First-principles data

formula  symmetry  system  theory  volume per atom [Å^3/atom]  expt.
MgCd3Se4  P-4m2  -  r²SCAN  28.2  -
HgPb$_2$ZnSeTe$_3$  Pmm2, No. 25  -  PET-OMat-S (machine-learned potential)  38.6  -
Ag$_2$Ga$_2$SSe$_3$  P1, No. 1  -  r²SCAN  23.9  -
strontium copper oxide (Sr$_2$Cu$_3$O$_5$)  Immm, No. 71  -  MACE-MPA-0 (machine-learned potential)  12.7  -
Sr2Zn3Ga4Si  P-4m2  +1.6% biaxial strain in the (001) plane  PET-MAD-S 1.6 (machine-learned potential)  20.3  -
HfGe2  Cmcm  -  CHGNet 0.3.0 (machine-learned potential)  18.2  volume = 18.03 Å³/atom (diffraction)
In$_5$AlAs$_4$Sb$_2$  P3m1, No. 156  -  r²SCAN  29.7  -
Rb$_2$SnBr$_2$I$_2$  I4/mmm, No. 139  -  PET-OMAD-S (machine-learned potential)  42.7  -
Ca3Sc3Si2TaO14  P321  -  HSE06  13.1  -
Sn$_4$S$_5$Te$_3$  P3m1, No. 156  uniaxial [1-100] strain of +1%  r²SCAN+D3(BJ)  26.4  -
intermetallic FeRh$_4$AuGa$_2$  P4/mmm, No. 123  -  r²SCAN  14.1  -
Ag2GeO3  Imm2  -  PBEsol  14.1  -